First-principles data

## AgCoO2 (space group R-3m), (11-20) surface, 8.5 Å film
r2SCAN0 results
remark: doubtful: the step to a band edge, which was taken from another method's bands, may not hold here
calculated smallest valence-to-conduction band gap at the same k-point: 3.170 eV

## wurtzite gallium(III) antimonide(10-10) (space group #186), 14.9 Å thin film
HSE06@PBE results
calculated smallest valence-to-conduction band gap at the same k-point: 1.163 eV
measured: GaSb (P63mc): band gap = 0.84 eV (nanostructure, monochromated valence EELS onset)